Simulation summary

| Formula | Symmetry | Case | Functional | Remark | Result | measured |
|---|---|---|---|---|---|---|
| magnesium cadmium zinc oxide (Mg2CdZnO4) | P3m1 | Zn_i^0, 32-atom cell | HSE06+D4 | doubtful | computed widest gap near the Fermi level 1.283 eV | - |
| Ga2TeSe | Cm | Sb_Te (site 2 of 3), 1 in 9 | PBE+D3(BJ) | - | computed widest gap near the Fermi level 0.493 eV; computed gap between filled and empty levels 0.000 eV | GaTe0.5Se0.5 (alloy, monoclinic, C2/m): band gap 1.8 eV (nanostructure, photoluminescence) |
| zinc lead oxide (Zn3Pb5O8) | P4mm | - | PBE0 | - | computed widest gap near the Fermi level 2.435 eV; computed gap between filled and empty levels 2.435 eV | - |
| Ca2NBr (calcium nitride bromide) | R-3m | under +2.25% of biaxial strain in the (0001) plane (on the ordered crystal's own axes) | DFT (PBEsol) | - | computed widest gap near the Fermi level 2.346 eV; computed gap between filled and empty levels 2.346 eV | - |
| W4S5Se3 | Pm | substitutional vanadium on the tungsten site (site 3 of 4), 12.5% V | DFT (PBEsol) | doubtful | computed widest gap near the Fermi level 0.722 eV | - |
| SnSi3O8 | Cmmm | N_O (next to 2 Si and 1 Sn), 12.5% N | HSE06@PBE | - | computed widest gap near the Fermi level 3.016 eV; computed gap between filled and empty levels 2.180 eV; net spin moment of the cell 1 μB; largest spin moment on one atom 0.269 μB | - |
| β-lithium orthophosphate | Pmn21 | - | HSE06@PBE | - | computed widest gap near the Fermi level 8.002 eV; computed gap between filled and empty levels 8.002 eV | Li3PO4 (Pnma): optical gap 8.37 eV (single crystal, 78 K, optical absorption edge at K = 100 cm-1) |
| LiCl (lithium chloride) | Immm | Cd_Li, under +1.5% of biaxial strain in the (110) plane, 1 in 27 | PBE0+D4 | - | computed widest gap near the Fermi level 4.490 eV; computed gap between filled and empty levels 1.859 eV; net spin moment of the cell 1 μB; largest spin moment on one atom 0.334 μB | undoped LiCl (rock salt, Fm-3m): band gap 9.4 eV (mostly low-temperature values) |
| InP (indium monophosphide) | I-4m2 | Sn_In, under -0.5% of biaxial strain in the (001) plane, 1 in 16 | PBE+D3(BJ) | - | computed widest gap near the Fermi level 0.311 eV; computed gap between filled and empty levels 0.000 eV | InP (phase not stated): band gap 1.35 eV (direct, unstrained) |
| SnSiO4 | Cmmm | Zr substituting for Sn, under +2% of biaxial strain in the (001) plane ({001} on the underlying tetragonal axes), 1 in 4 | HSE06@PBE | - | computed widest gap near the Fermi level 4.076 eV; computed gap between filled and empty levels 4.076 eV | - |
| nitratine (nitrate of soda) | - | N_i^0, 30-atom cell | PBE0@PBE | doubtful | computed widest gap near the Fermi level 3.223 eV | - |
| Mg2ZnO3 | P-3m1 | - | DFT (r2SCAN) | - | computed widest gap near the Fermi level 3.895 eV; computed gap between filled and empty levels 3.895 eV | - |
| Li3OCl | Pm-3m | neutral O vacancy, 40-atom cell | HSE06@PBE | - | computed widest gap near the Fermi level 3.688 eV; computed gap between filled and empty levels 2.519 eV | - |
| anti-K2NiF4-type Ca4P2O | - | Cl_O, 1 in 5 | DFT (PBEsol) | - | computed widest gap near the Fermi level 1.393 eV; computed gap between filled and empty levels 0.000 eV | - |
| gallium aluminum oxide (Ga3AlO6) | Cm | - | HSE06@PBE | - | computed widest gap near the Fermi level 4.200 eV; computed gap between filled and empty levels 4.200 eV | Al0.5Ga1.5O3 (alloy, monoclinic beta, C2/m): band gap 5.15 eV (film, XPS energy loss onset) |
| Ge5Si3 | R3m | B_Si (site 1 of 3), 1 in 12 | DFT (r2SCAN) | - | computed widest gap near the Fermi level 0.624 eV; computed gap between filled and empty levels 0.000 eV | - |
| magnesium cadmium zinc oxide (MgCdZnO3) | P3m1 | - | PBE+D3 | - | computed widest gap near the Fermi level 0.582 eV; computed gap between filled and empty levels 0.582 eV | - |
| indium gallium aluminum oxide (In2GaAlO6) | P-6m2 | Sn_In, 1 in 6 | DFT (PBE) | - | computed widest gap near the Fermi level 1.564 eV; computed gap between filled and empty levels 0.000 eV | - |
| Al6PAs5 | Cm | - | HSE06@PBE | - | computed widest gap near the Fermi level 2.058 eV; computed gap between filled and empty levels 2.058 eV | - |
| HfZrO4 (hafnium zirconate) | Pc | - | hybrid DFT (HSE06) | - | computed widest gap near the Fermi level 5.600 eV; computed gap between filled and empty levels 5.600 eV | - |
| Sn3PtS7Se | R3m | Pt_Sn^0, 24-atom cell | r2SCANh | - | computed widest gap near the Fermi level 1.545 eV; computed gap between filled and empty levels 1.545 eV | - |
| magnesium zinc oxide (MgZnO2) | R-3m | v_Zn^0, 28-atom cell | HSEsol | - | computed widest gap near the Fermi level 4.123 eV; computed gap between filled and empty levels 0.000 eV; net spin moment of the cell 1.997 μB; largest spin moment on one atom 0.195 μB | Mg0.5Zn0.5O (alloy): band gap 4.5 eV (film, metastable solid solution) |
| InGaSSe | - | v_S^0 in a sheet, 36-atom cell | HSEsol | - | computed widest gap near the Fermi level 1.637 eV; computed gap between filled and empty levels 1.637 eV | - |
| GaB5As6 | Pmm2 | B_As^0 (site 3 of 4), 24-atom cell | DFT (PBEsol) | - | computed widest gap near the Fermi level 0.202 eV; computed gap between filled and empty levels 0.000 eV | - |